Simulation summary

| Compound | Space group | System | expt. | Method | Volume [Å³/atom] |
|---|---|---|---|---|---|
| Na₂S | Fm3̄m | - | volume 23.39 Å³/atom (diffraction) | rSCAN | 22.8 |
| LaOH | Fddd | at a pressure of 12 GPa | - | r2SCAN+SOC | 15.6 |
| GaAl₂P₃ | P3m1 | -1.5% (112̄0) biaxial strain | - | PET-OMAD-S (machine-learned potential) | 19.9 |
| ScNbO₄ | P4̄m2 | - | - | MS2 | 10.7 |
| Sr₂ZrTiO₆ | Amm2 | - | - | CHGNet 0.3.0 (machine-learned potential) | 13.8 |
| MgCdTe2 | P-4m2 | -0.8% uniaxial strain along [001] | - | PET-OMat-S (machine-learned potential) | 35.4 |
| Ti3Co3Ge2Si | P-6 | - | - | DFT (PBEsol) | 13.1 |
| Sn | Fm-3m | - | Sn (I41/amd): volume 27.05 Å³/atom (diffraction) | TPSS | 27.1 |
| L12-ordered Fe₃Pt | - | at a pressure of 9 GPa | Fe3Pt (Pm-3m) at ambient pressure: volume 12.97 Å³/atom (diffraction) | MEAM (force field) | 12.1 |
| InAlAsSb | P4̄m2 | - | - | PBEsol+D3(BJ) | 28.1 |
| gamma-MoC | P6̄m2 | -1% uniaxial deformation along [0001] | - | MACE-MPA-0 (machine-learned potential) | 10.2 |
| MgInS2I | P2/m | - | - | DFT (PBEsol) | 26.2 |
| Cu2GaAlTe4 | I-4 | - | - | PBEsol+D3 | 26.8 |
| cubic perovskite CsPbBr₃ | - | -1% uniaxial deformation along [110] | unstrained CsPbBr3 (Pm-3m): volume 40.45 Å³/atom (diffraction) | DFT (PBE) | 43.2 |
| Au₂O₃ | Fdd2 | - | volume 12.95 Å³/atom (diffraction) | DFT (r2SCAN) | 13.3 |
| ZrTi3O8 | P-4m2 | - | - | rigid-ion Morse (force field) | 12.2 |
| HfO₂ | P4₂/nmc | - | HfO2 (P21/c): volume 11.53 Å³/atom (diffraction) | PBEsol+U | 10.9 |
| ordered W₀.₅Mo₀.₅ | Cmmm | -2% (100) biaxial strain | - | EAM (force field) | 15.5 |
| B2 IrAl | Pm-3m | at 6 GPa | - | DFT (r2SCAN) | 13.1 |
| InSb | - | - | volume 33.85 Å³/atom (diffraction) | r2SCAN+D4 | 34.8 |
| Mo2NbN3 | P-3m1 | - | - | PET-MAD-S 1.6 (machine-learned potential) | 10.4 |
| Y₅Ni₅Ga | Cmcm | - | - | DFT (PBE) | 19.5 |
| ordered In₀.₈₇₅Al₀.₁₂₅N | Pm | -1% (001) biaxial strain | - | DFT (r2SCAN) | 14.7 |
| SnPbGe₂Se₄ | Pm | +2.25% (001) biaxial strain | - | DFT (LDA) | 24.8 |
| In₃Ga₂AlP₆ | C222 | - | - | GFN1-xTB (tight binding) | 23.9 |
| Ni | - | - | volume 10.94 Å³/atom (diffraction) | DFT (PBE) | 10.9 |
| Sn₂GeTe₃ | P3̄m1 | - | - | PET-OMat-S (machine-learned potential) | 30.8 |
| Te-I | - | - | volume 33.77 Å³/atom (diffraction) | PBE+D3 | 33.7 |
| alpha-AlF₃ | R3̄c | - | volume 10.92 Å³/atom (diffraction) | optB88-vdW | 10.7 |
| hcp Ru | P63/mmc | - | volume 13.57 Å³/atom (diffraction) | GFN1-xTB (tight binding) | 14.1 |
| BeTe | F4̄3m | - | - | WC | 22.2 |
| wurtzite GaN | P63mc | +1.2% biaxial strain in the (11-20) plane | unstrained GaN (P63mc): volume 11.52 Å³/atom (diffraction) | DFT (r2SCAN) | 11.6 |